{"compound": "CrB-type TiB", "measured": "TiB (Pnma): Young's modulus = 371 GPa", "method": "r²SCAN", "D(E) averaged from about 0.2 eV below to about 0.2 eV above E_F [states/eV per atom]": 0.477, "⟨v_F⟩ [10⁵ m/s]": 4.139, "G_H [GPa]": 200.7, "modulus of elasticity (Hill average) [GPa]": 459.0, "VRH Poisson's ratio": 0.143, "longitudinal sound velocity v_l (polycrystalline) [km/s]": 10.25}
{"compound": "orthorhombic Cd1 Cu2 Hf1 Se2 Te2", "space_group": "Fmm2", "system": "+1% (001) biaxial strain, out-of-plane dimension fixed", "method": "HSE06", "calculated band gap [eV]": 1.58}
{"compound": "rhombohedral KNbO3", "method": "PBE0@PBE", "calculated smallest valence-to-conduction band gap at the same k-point [eV]": 5.671}
{"compound": "tetragonal Al1 In1 Ti1 Y1", "space_group": "P4mm", "system": "in the YScInAl lattice", "method": "GGA-PBEsol", "magnetization M [Bohr magnetons per atom]": 0.21}
{"compound": "tetragonal Al1 In2 Sc1", "space_group": "P4/mmm", "system": "in the YIn2Al lattice", "method": "r²SCAN", "D(E) averaged from about 0.2 eV below to about 0.2 eV above E_F [states/eV per atom]": 0.477, "direction-averaged Drude plasma frequency [eV]": 5.968, "in-plane Drude plasma frequency [eV]": 6.115, "c-axis Drude plasma frequency [eV]": 5.662, "direction-averaged ρλ [10⁻¹⁶ Ω m²]": 11.59, "basal-plane ρλ [10⁻¹⁶ Ω m²]": 10.93}
{"compound": "monoclinic Pb2 S1 Se2 Sn2 Te1", "space_group": "Pm", "method": "HISS", "mean atomic volume [Å^3/atom]": 29.7}
{"compound": "TaRuP", "space_group": "F-43m", "method": "LDA", "electron band mass [mₑ]": 0.29}
{"compound": "trigonal S2 Sn1 Te2 Ti1", "space_group": "P3m1", "method": "mBEEF", "D(E) averaged from about 0.2 eV below to about 0.2 eV above E_F [states/eV per atom]": 0.277}
{"compound": "wurtzite BP", "system": "ε_biax = +1.5% in the (11-20) plane", "measured": "unstrained BP (zinc blende, F-43m): highest zone-centre phonon = 794 cm⁻¹ (300 K, Raman scattering)", "method": "WC", "remark": "without LO-TO splitting", "highest-frequency Γ mode without LO–TO splitting [cm⁻¹]": 807}
{"compound": "Ba2CaH6", "space_group": "Fm-3m", "method": "GGA-PBEsol", "bulk modulus [GPa]": 27}
{"compound": "tetragonal Ir1 Nb2 Pt5", "space_group": "I4/mmm", "system": "-3% strain applied along the [100] axis", "method": "HSE12s", "softest optical mode frequency at q = 0 (negative if unstable) [cm⁻¹]": 58.34}
{"compound": "tetragonal Al1 C2 Ti1", "space_group": "P4/mmm", "method": "BEEF-vdW", "mean atomic volume [Å^3/atom]": 10.0}